DFT results

calcium disilicide (CaSi2) (Fm-3m, #225); vdW-DF; theoretical energy band gap: 0.0 eV [experimental value: CaSi2 (3-layer polytype, R-3m): band gap 0 eV (metallic, no gap)]
SrCdBiF (P4/nmm), on the lattice of SrCdSbF; HSE06@PBE; theoretical energy band gap: 1.3 eV
α-titanium(III) oxide; BLYP; theoretical energy band gap: 0.0 eV [experimental value: band gap 0.2 eV (corundum, approximate, semiconducting phase below 390 K)]
Fe2O3 (R-3c), -3% biaxial strain in the (0001) plane, other dimensions held; GGA-PBEsol; theoretical energy band gap: 0.0 eV [experimental value: unstrained Fe2O3 (hematite (corundum type), R-3c): band gap 2.0 eV (literature experiment)]
Ba4Bi2PN (Amm2); LDA+SOC; theoretical energy band gap: 0.0 eV
ordered In0.5Al0.5P0.5As0.5 (Pmm2, #25), under biaxial strain of -4.5% in the (001) plane; HSE06@PBE; theoretical energy band gap: 1.4 eV
B2 MgSc (Pm-3m), -2% uniaxial strain along [110]; LDA; theoretical energy band gap: 0.0 eV
beta-silicon nitride (P63/m, #176), under biaxial strain of +1.6% in the (11-20) plane; GFN1-xTB (tight binding); theoretical energy band gap: 4.9 eV [experimental value: unstrained Si3N4 (amorphous): band gap 5.0 eV (298 K)]
ordered Ga0.2Al0.8Sb (Imm2, #44), -1% uniaxial deformation along [010]; r2SCAN+rVV10; theoretical energy band gap: 1.2 eV [experimental value: Ga0.2Al0.8Sb (alloy, F-43m): band gap 1.49 eV (300 K, cast ingot, p-type 8.6e17 to 2.8e18 cm-3, optical)]
intermetallic Fe4Co3Pd (Im-3m, #229), uniaxial strain ∥ [111]: +3%, transverse dimensions constant; LDA; theoretical energy band gap: 0.0 eV
AlI3O9 (P63, #173); LDA; theoretical energy band gap: 2.0 eV
CdCl2-type cobalt(II) chloride, +0.8% uniaxial deformation along [11-20]; PBE+rVV10L; theoretical energy band gap: 0.4 eV [experimental value: unstrained CoCl2 (R-3m): optical gap 3.35 eV (single crystal, charge-transfer absorption edge)]
vanadium molybdenum chromium nitride VMo2CrN4 (P-3m1, #164); GGA-PBE; theoretical energy band gap: 0.0 eV
zirconium ruthenium nitride ZrRuN2 (R-3m, #166), -3% uniaxial deformation along [11-20]; HSE06@PBE; theoretical energy band gap: 1.4 eV
ordered Mg0.5Zn0.5S (P-4m2, #115); GGA-PBEsol; theoretical energy band gap: 2.6 eV
BO2N, freestanding sheet, +1% in-plane uniaxial strain perpendicular to the shortest lattice vector, other dimensions fixed; PBE0@PBE; theoretical energy band gap: 3.2 eV